Calculated properties

Zr2N (I4_1/amd), (001) biaxial strain, ε = +4.5% by r²SCAN (remark: without LO-TO splitting) → ω_max(Γ) 546 cm^-1
FeB2 (P6/mmm) by LDA (remark: without LO-TO splitting) → ω_max(Γ) 824 cm^-1
PtGaF6 (C2/m) by r²SCAN+rVV10 (remark: without LO-TO splitting) → ω_max(Γ) 574 cm^-1
Na2CdSnTe4 (I-4), lattice fixed to that of Na2ZnSnTe4 by GGA-PBEsol (remark: without LO-TO splitting) → ω_max(Γ) 198 cm^-1
FeCo2PdN (P4/mmm), +2.25% shear deformation between [110] and [001] by HSE (remark: doubtful: the differences between the cells may be largely numerical noise or rounding; without LO-TO splitting) → ω_max(Γ) 688 cm^-1
Ga2At3 (I4_1/amd), +1.5% (110) biaxial strain, out-of-plane dimension fixed by LDA (remark: without LO-TO splitting) → ω_max(Γ) 122 cm^-1
LaCu4In (F-43m), (001) biaxial strain, ε = +2% by PET-OMat-S (machine-learned potential) (remark: without LO-TO splitting) → ω_max(Γ) 205 cm^-1
AlAs (Pa-3) by GAM (remark: without LO-TO splitting) → ω_max(Γ) 339 cm^-1; vs expt.: AlAs (zinc blende, F-43m): highest zone-centre phonon 363 cm⁻¹ (Raman)
LaLuSe3 (Pnma) by HSE (remark: without LO-TO splitting) → ω_max(Γ) 206 cm^-1
BaLuO6Br (P312) by MACE-MPA-0 (machine-learned potential) (remark: without LO-TO splitting) → ω_max(Γ) 629 cm^-1
SiGe9 (I-4m2) by GFN1-xTB (tight binding) (remark: without LO-TO splitting) → ω_max(Γ) 309 cm^-1
FeCoB2 (Imm2), lattice fixed to that of FeRuB2 by MACE-MPA-0 (machine-learned potential) (remark: without LO-TO splitting) → ω_max(Γ) 661 cm^-1